Computed values

GFN1-xTB (tight binding) run on tetragonal Cu2I4Mg (I-42m) finished: single-crystal elastic constant C13 = 14.64 GPa, single-crystal elastic constant C33 = 30.04 GPa, single-crystal elastic constant C44 = 13.57 GPa, VRH Poisson's ratio = 0.271, polycrystalline longitudinal elastic wave velocity vl = 2.687 km s⁻¹, isotropic aggregate VS = 1.506 km s⁻¹
GFN1-xTB (tight binding) run on rock-salt GaP finished: G_Hill = 35.42 GPa, Hill-averaged Young's modulus = 92.66 GPa, single-crystal elastic constant C11 = 140.3 GPa, single-crystal elastic constant C12 = 50.64 GPa, single-crystal elastic constant C44 = 30.24 GPa, VRH Poisson's ratio = 0.308; vs expt.: GaP (F-43m): shear modulus = 56.5 GPa, Young's modulus = 140 GPa, Poisson's ratio = 0.244 (isotropic average of measured elastic constants)
DFT (r2SCAN) run on monoclinic Ga2O7Si2 (C2/m), [001] axis strained uniaxially by -3.6% finished: mh* (harmonic average over directions) = 1.543 m0, strain energy per atom = 11.05 meV atom⁻¹, uniaxial normal stress (compression negative) = -8.961 GPa
DFT (PBEsol) run on orthorhombic Ag2Cu4Pt (Imm2), [100] axis strained uniaxially by +3.6% finished: V/N = 13.5 Å³/atom
r²SCAN-L run on triclinic Au2H8Sn (P-1), [100] axis strained uniaxially by +0.8% finished: calculated energy gap = 0.00 eV
OFR2 run on orthorhombic AgAu2Bi2Ni3 (Amm2) finished: density of states within about 0.2 eV of the Fermi energy = 0.576 states/eV per atom
WC run on Zr3Nb5Si8 (Pm) finished: V/N = 16.0 Å³/atom
PBEsol+DMFT run on hexagonal CrPV (P-62m), constrained to the TiCrP lattice finished: largest local d moment surviving at long times in the paramagnet = 0.307 μB, instantaneous d-shell moment (maximum over sites) = 1.974 μB, mass enhancement factor = 1.357